DFT results

formula & symmetry & case & method & remark & result & experiment \\
\hline
ScAgYNaO4 & No. 11 & - & r2SCAN & - & enthalpy of formation -2.77 eV per atom & - \\
ordered Hg0.25Zn0.75Te & No. 121 & H_i defect & r2SCAN, against HSE06's band edges & - & donor energy level below the bottom of the conduction band 0.49 eV; acceptor transition level relative to the valence band maximum 1.06 eV; deepest defect energy level (above the VBM or below the CBM, whichever is closer) 0.49 eV; formation energy of H_i⁺ at the VBM 1.03 eV & - \\
CaCdTeO5 & C2 & neutral O vacancy, O-rich & r2SCAN & - & defect formation energy 2.13 eV & - \\
Cd4Ca7As4Te5 & No. 166 & - & G0W0 with spin-orbit coupling & - & computed band-gap energy 1.56 eV & - \\
intermetallic Zr3Ni5Pd4 & No. 164 & - & r2SCAN & - & shear modulus 77 GPa; Young's modulus of elasticity 202 GPa & - \\
BeSi3As2 & Cmc21 & interstitial H & r2SCAN, against HSE06's band edges & - & donor energy level below the bottom of the conduction band 0.83 eV; acceptor transition level relative to the valence band maximum 0.46 eV; deepest defect energy level (above the VBM or below the CBM, whichever is closer) 0.46 eV; formation energy of H_i⁺ at the VBM 1.55 eV & - \\
silicon ditelluride & No. 14 & H_i defect & the study of a defect (r2SCAN+rVV10, against HSE06's band edges) & - & mid-gap defect formation energy in the most favourable chemical-potential limit 1.71 eV & - \\
lithium vanadium chloride Li2VCl6 & No. 148 & - & r2SCAN+rVV10 & - & maximum on-site magnetic moment 0.96 Bohr magnetons; saturation magnetic polarisation Js 0.06 T; energy by which FM order is favored over the best competing order 1 meV per magnetic atom & - \\
sodium tantalum telluride NaTaTe2 & No. 194 & (10-10)-oriented surface & r2SCAN+rVV10 & - & E_surf 0.50 J/m2 & - \\
rubidium aluminium tungstate & No. 164 & - & r2SCAN & - & shear modulus 30 GPa; Young's modulus of elasticity 72 GPa & - \\
ZrMo2O8 & C2/c & - & r2SCAN & - & enthalpy of formation -2.51 eV per atom & - \\
B-type thulium monosilicate & - & - & HSE06 & 4f levels left out & computed band-gap energy 6.42 eV & - \\
MnBe2Y2Si2O10 & No. 14 & (10-2)-oriented surface & r2SCAN+U & - & E_surf 1.41 J/m2 & - \\
mercuric telluride & No. 216 & - & r2SCAN+rVV10 & - & net magnetic moment μ 0.00 μB per atom & - \\
intermetallic ThFe3Hg2 & No. 191 & - & r2SCAN & - & calculated density 11.72 g cm⁻³; decomposition energy ΔEd (compound minus competing phases) 387 meV per atom; energy of cohesion 3.27 eV per atom; N(EF) 0.61 per eV per atom & - \\
calcium bismuth oxide CaBi2O4 & No. 166 & element: O, temperature: 1200, vacancies: 2 & PET-MAD corrected by r2SCAN+U, by classical dynamics & - & log10 of the O tracer diffusion coefficient (or its upper bound) at 1200 K with 2% O vacancies, from MD with a DFT-corrected potential -5.25 cm²/s; logarithm of the oxygen ion conductivity (or its upper limit) at 1200 K with 2% vacancies on the oxygen sublattice 0.20 log₁₀ of S/cm; Arrhenius barrier E_act for O diffusion at a vacancy fraction of 2% on O sites, by MD with a DFT-corrected force field 0.44 eV & - \\
potassium lithium lutetium hydride K2LiLuH6 & No. 225 & - & r2SCAN & - & enthalpy of formation -0.39 eV per atom & - \\
lanthanum orthoniobate & No. 14 & - & HSE06 & - & computed minimum direct energy gap 4.99 eV; computed band gap including spin-orbit coupling 4.91 eV; calculated density 5.99 g cm⁻³; decomposition energy ΔEd (compound minus competing phases) 28 meV per atom & LaNbO4 (monoclinic fergusonite, C2/c): band gap 4.35 eV (powder, UV-vis diffuse reflectance); LaNbO4 (monoclinic, C2/c): density 5.906 g/cm³ (powder, X-ray density, XRD unit cell) \\
titanium tantalum nitride TiTa4N5 & No. 166 & (10-14)-oriented surface & r2SCAN & - & electron work function 4.35 eV & - \\
tritin tetraoxide & No. 29 & - & r2SCAN+rVV10 & - & bulk modulus 34 GPa & - \\
L12 Mn3Ir & Pm-3m & (111) surface & r2SCAN & on (111), O next to Mn, H to Ir & r2SCAN activation energy for dissociation of adsorbed H2O 0.44 eV; r²SCAN transition state energy for dissociative chemisorption of H2O -0.02 eV; final-state energy for H2O dissociation onto adjacent sites (r2SCAN) -1.83 eV & - \\
lithium tantalum sulfide LiTa3S6 & No. 182 & - & r2SCAN & - & cell volume per atom 19.0 A^3/atom & - \\
lanthanum tin carbide La3SnC & No. 62 & (001)-oriented surface & r2SCAN & - & electron work function 2.97 eV & - \\
intermetallic K4IrCuSn9 & No. 129 & - & r2SCAN+rVV10 & - & calculated density 4.64 g cm⁻³; decomposition energy ΔEd (compound minus competing phases) 110 meV per atom; energy of cohesion 3.27 eV per atom & - \\
lanthanum aluminum oxide La4Al2O9 & No. 14 & - & HSE06 & - & enthalpy of formation -3.48 eV per atom & - \\
Ga5O8H & No. 186 & - & r2SCAN & - & shear modulus 82 GPa; Young's modulus of elasticity 215 GPa & - \\
FeLiGeO4 & No. 62 & ion: Li, by: vacancy, directions: 1 & a search for hops corrected in HSE06 (with a learned potential, which alone relaxed some or all structures) & - & Em(V_Li) along the lowest-barrier path (HSE06) 0.15 eV & - \\
copper scandium hafnium nitride CuScHf2N4 & No. 65 & - & r2SCAN & - & net magnetic moment μ 0.00 μB per atom & - \\
Sr2SiS4 & No. 11 & - & G0W0@r2SCAN & - & minimum direct G0W0 band gap (r2SCAN starting point) 4.95 eV; direct QP gap minus fundamental QP gap (G_0W_0 from r2SCAN) 0.13 eV & optical gap 4.35 eV (roughly, the onset of absorption, at an unstated temperature, by diffuse reflectance, on a powder) \\
Ti4Pt13Au3 & P-3m1 & (0001) surface & r2SCAN & - & E_surf 0.97 J/m2 & - \\
ordered Ba0.5Sr0.5CN2 & No. 125 & - & r2SCAN & - & net magnetic moment μ 0.00 μB per atom & - \\
RbHfAsS & Pmmn & - & r2SCAN & - & cell volume per atom 30.7 A^3/atom & - \\